{"formula": "WSiC2", "sg": "P3m1, #156", "case": "(11-20) surface, 9.3 Å film", "xc": "DFT (LDA)", "E_vac − E_F [eV]": 4.85}
{"formula": "PtTe", "sg": "R-3m, #166", "case": "2D sheet, 4 layers", "xc": "rev-vdW-DF2", "E_vac − E_F [eV]": 4.76}
{"formula": "HfZr2Ti2N5", "sg": "I4/mmm", "case": "(110) surface, 6.7 Å film", "xc": "DFT-PBE", "E_vac − E_F [eV]": 2.46}
{"formula": "2H-TaS2", "case": "2D sheet, 1 layer", "xc": "PBE+D3(BJ)", "E_vac − E_F [eV]": 5.88, "expt.": "TaS2 (P63/mmc): work function = 5.6 eV"}
{"formula": "Ti2NbN3", "sg": "I4/mmm", "case": "(001) surface, 19.2 Å film", "xc": "r²SCAN+rVV10", "E_vac − E_F [eV]": 3.15}
{"formula": "B20 CoSi", "sg": "P2_13, #198", "case": "(001) surface, 11.0 Å film", "xc": "DFT-PBEsol", "E_vac − E_F [eV]": 4.58, "expt.": "CoSi (P213): work function = 4.87 eV (polycrystal)"}
{"formula": "white tin (Sn)", "case": "(110) surface, 8.2 Å film", "xc": "RPBE", "E_vac − E_F [eV]": 4.28, "expt.": "Sn (β (white), I41/amd): work function = 4.42 eV (photoelectric)"}
{"formula": "C40 TaSi2", "sg": "P6222", "case": "(0001) surface, 8.7 Å film", "xc": "DFT-PBE", "E_vac − E_F [eV]": 4.36, "expt.": "TaSi2 (P6222): work function = 4.71 eV (298 K)"}
{"formula": "TiMoSi4", "sg": "P2/c, #13", "case": "(001) surface, 11.8 Å film", "xc": "DFT-PBEsol", "E_vac − E_F [eV]": 4.80}
{"formula": "WGeSi", "sg": "I4mm, #107", "case": "(110) surface, 6.9 Å film", "xc": "DFT-PBEsol", "E_vac − E_F [eV]": 4.40}
{"formula": "rutile RhO2", "case": "(100) surface, 4.5 Å film", "xc": "DFT-PBE", "E_vac − E_F [eV]": 6.32}
{"formula": "TiOBr", "sg": "Pmmn, #59", "case": "2D sheet, 2 layers", "xc": "vdW-DF-cx", "E_vac − E_F [eV]": 4.71}
{"formula": "TaN", "case": "film with its surfaces parallel to the (10-10) planes, about 8 Å thick, with Nb for the outermost Ta", "xc": "DFT-PBEsol", "E_vac − E_F [eV]": 4.08}
{"formula": "B1 YSb", "case": "(001) surface, 12.2 Å film", "xc": "DFT-PBEsol", "E_vac − E_F [eV]": 4.19}
{"formula": "β-Bi2Pd", "case": "(100) surface, 6.7 Å film", "xc": "DFT-r2SCAN", "E_vac − E_F [eV]": 4.23}
{"formula": "O1-CoO2", "case": "2D sheet, 2 layers", "xc": "vdW-DF-cx", "E_vac − E_F [eV]": 7.70}
{"formula": "GaVC2", "sg": "P3m1", "case": "(11-20) surface, 6.7 Å film", "xc": "DFT-PBEsol", "E_vac − E_F [eV]": 4.17}
{"formula": "AlBP2", "case": "Zn substituting for Al in a sheet, 1 in 8", "xc": "DFT-PBEsol", "E_vac − E_F [eV]": 5.20}
{"formula": "TiGeSi", "sg": "Fdd2, #43", "case": "(010) surface, 8.6 Å film", "xc": "RPBE", "E_vac − E_F [eV]": 3.56}
{"formula": "NbSeTe", "sg": "P6_3mc, #186", "case": "2D sheet, 2 layers", "xc": "PBE+rVV10L", "remark": "doubtful", "E_vac − E_F [eV]": 5.06}
{"formula": "Zr2Ni", "sg": "I4/mcm, #140", "case": "(101) surface, 4.0 Å film", "xc": "DFT-PBEsol", "E_vac − E_F [eV]": 3.63}
{"formula": "RuO2", "sg": "P42/mnm", "case": "(001) surface, 6.2 Å film", "xc": "optB88-vdW", "E_vac − E_F [eV]": 4.85, "expt.": "RuO2 (tetragonal, P42/mnm): work function = 5.2 eV"}
{"formula": "TiC", "case": "film with its surfaces parallel to the (001) planes, about 13 Å thick, with Hf for the outermost Ti", "xc": "DFT-PBEsol", "E_vac − E_F [eV]": 4.14}
{"formula": "TaNbP2", "sg": "P-6m2, #187", "case": "(11-20) surface, 10.0 Å film", "xc": "DFT-r2SCAN", "E_vac − E_F [eV]": 4.02}
{"formula": "rutile WO2", "case": "(100) surface, 12.4 Å film", "xc": "r²SCAN+rVV10", "E_vac − E_F [eV]": 6.15, "expt.": "WO2 (P21/c): work function = 4.95 eV"}
{"formula": "ScTaS6", "sg": "Pm, #6", "case": "2D sheet, 1 layer", "xc": "r²SCAN+D3(BJ)", "remark": "doubtful", "E_vac − E_F [eV]": 4.38}
{"formula": "NbMn", "case": "(010) film, about 11 Å thick ({110} on the underlying cubic axes), with Fe for the outermost Mn", "xc": "RPBE", "E_vac − E_F [eV]": 4.10}
{"formula": "Ni2GaSb", "sg": "Pmn21", "case": "(100) surface, 7.3 Å film", "xc": "DFT (LDA)", "E_vac − E_F [eV]": 4.68}
{"formula": "SnSb", "sg": "P4/mmm, #123", "case": "(100) surface, 9.3 Å film", "xc": "PW91", "E_vac − E_F [eV]": 4.11}
{"formula": "C54 TiSi2", "sg": "Fddd", "case": "(100) surface, 3.6 Å film", "xc": "DFT-PBEsol", "E_vac − E_F [eV]": 3.95, "expt.": "TiSi2 (Fddd): work function = 4 eV (approximate mid-value of reported values)"}
{"formula": "RuNiGeSi", "sg": "P2_1, #4", "case": "(001) surface, 4.7 Å film", "xc": "DFT-PBE", "E_vac − E_F [eV]": 4.66}
{"formula": "TiAu4", "sg": "I4/m", "case": "(001) surface, 7.9 Å film", "xc": "DFT-PBEsol", "E_vac − E_F [eV]": 4.64}